DFT results

Formula; Space group; System; Method; Remark; Result; expt.
BeMg₃O₄; I-42m; -; PET-OMat-S (machine-learned potential); -; "Voigt–Reuss–Hill shear modulus 70.75 GPa; Young's modulus (Voigt–Reuss–Hill average) 179.8 GPa; elastic stiffness coefficient c11 197.5 GPa; elastic stiffness coefficient c12 97.93 GPa; elastic stiffness coefficient c13 103.9 GPa; elastic stiffness coefficient c33 171.9 GPa"; -
GaBP2; P-4m2; -1% biaxial strain in the (001) plane; PBE; -; "E_strain 2.444 meV atom⁻¹; average of the two in-plane principal stresses (tension taken as positive) -2.449 GPa"; -
Ba₂RuTaO₆; P4/mmm; -; LAK; -; net magnetic moment μ 0.11 Bohr magnetons per atom; -
TaW₅Mo₂; Pm; +2% equibiaxial strain in (010); optB86b-vdW; -; calculated energy gap 0.00 eV; -
MnHgSSe; R3m; -; PET-OMat-S (machine-learned potential); not the ground state; "elastic stiffness coefficient c44 12.02 GPa; Hill-averaged Poisson ratio 0.374; longitudinal wave velocity of the polycrystalline aggregate 3.374 km/s; speed of sound (shear waves, polycrystal) 1.513 km/s; elastic Debye temperature θ_D 170.8 K"; -
Mn₂TeSe; R-3m; -; MACE-MPA-0 (machine-learned potential); -; cell volume per atom 22.0 Å³ per atom; -
ZnSbPO; P4/nmm; at 3 GPa; MACE-MPA-0 (machine-learned potential); -; cell volume per atom 16.0 Å³ per atom; -
MgHf2O5; Cmcm; -; SevenNet-0+D3(BJ) (machine-learned potential); -; softest optical mode frequency at q = 0 (negative if unstable) 64.13 cm-1; -
Sr2Ir2O5; P4/mmm; -; PBE; -; calculated energy gap 0.00 eV; -
In₂AlAs₂Sb; P3m1; at p = 4 GPa; PBE; -; softest optical mode frequency at q = 0 (negative if unstable) 19.94 cm-1; -
BN (boron nitride); P-6m2; -; LDA; -; calculated energy gap 4.15 eV; optical gap 6.04 eV (deep-UV cryogenic micro-photoluminescence of the exciton)
FeCo₂; P-3m1; -; MS2; doubtful: it includes the strain energy of another functional's geometry; ΔE_f -0.06 eV per atom; -
RuPdNiSi₆; P3m1; -; LDA; -; cell volume per atom 14.3 Å³ per atom; -
Co₄Ge₇Si; C2; uniaxial strain ∥ [100]: +1.5%; PET-OMat-S (machine-learned potential); -; "E_strain 1.654 meV atom⁻¹; applied uniaxial stress (σ > 0 for tension) 2.446 GPa"; -
VSnO4; Cmmm; +1.2% shear strain between [100] and [001]; AM05; -; "electronic DOS in a window of about ±0.2 eV centered on the Fermi energy 0.386 states/eV per atom; spin polarisation near the Fermi level 99.78 %; largest atomic spin magnetic moment 0.998 μ_B; E_strain 0.641 meV atom⁻¹; shear component of the stress tensor 1.542 GPa"; -
Ta₄SnSe₁₀; R3m; -1.2% equibiaxial strain in (0001); PBE+D3(BJ); -; "lattice parameter a 3.437 Å; cell length c 94.76 Å; crystal density 8.388 g/cm^3; mean distance to the closest neighbouring atom 2.620 Å; shortest Se–neighbor distance in the first coordination shell 2.596 Å; d_max from Se to its first coordination shell 2.709 Å"; -
MnVP₂; P-3m1; -; PET-OMat-S (machine-learned potential); without LO-TO splitting; maximum zone-center phonon frequency (no LO-TO splitting) 384 cm-1; -
Fe₃GaBi; R-3m; -1.6% equibiaxial strain in (0001); PBE; -; "electronic DOS in a window of about ±0.2 eV centered on the Fermi energy 0.543 states/eV per atom; spin polarisation near the Fermi level 11.82 %; largest atomic spin magnetic moment 2.149 μ_B; E_strain 5.362 meV atom⁻¹; average of the two in-plane principal stresses (tension taken as positive) -3.656 GPa"; -
CaMgCo₂Al₈; Cmmm; +2% equibiaxial strain in (001), other strain components zero; r2SCAN; doubtful: it includes the strain energy of another functional's geometry; E_strain 15.53 meV atom⁻¹; -
Mg₃ZnO₄; R-3m; -3% equibiaxial strain in (0001), other strain components zero; rigid-ion Morse (force field); -; "E_strain 24.21 meV atom⁻¹; average of the two in-plane principal stresses (tension taken as positive) -14.79 GPa"; -
H₄MgZnO₄; C2/m; with the lattice vectors of H₄MgCdO₄; HSE06@PBE; -; calculated lowest direct bandgap 4.848 eV; -
Fe₃CoPd₃Ni₅; Pmm2; -; LDA; doubtful: it includes the strain energy of another functional's geometry; ΔE_f 0.04 eV per atom; -
ScAlO₃ (scandium aluminate); R3c; +3% equibiaxial strain in (0001), other strain components zero; MACE-MPA-0 (machine-learned potential); -; "E_strain 28.02 meV atom⁻¹; average of the two in-plane principal stresses (tension taken as positive) 14.06 GPa"; -
Rb₂MoPAs; Immm; -; SevenNet-0 (machine-learned potential); -; softest optical mode frequency at q = 0 (negative if unstable) 35.17 cm-1; -